When indium(III) oxide (C2/m, No. 12) (+3% strain applied along the [100] axis) is calculated with HSE06, the calculated E_gap is 2.25 eV. Measurements on unstrained In2O3 (cubic, Ia-3) find a band gap of 2.8 eV.

We ran r²SCAN on MnP-type nickel monosilicide (Pnma, No. 62) (-2% strain applied along the [100] axis) (remark: without LO-TO splitting) and found that its ω_max(Γ) is 411 1/cm. Experimentally, NiSi (Pnma) has a highest zone-centre phonon of 398 cm⁻¹ (film, Raman scattering at room temperature).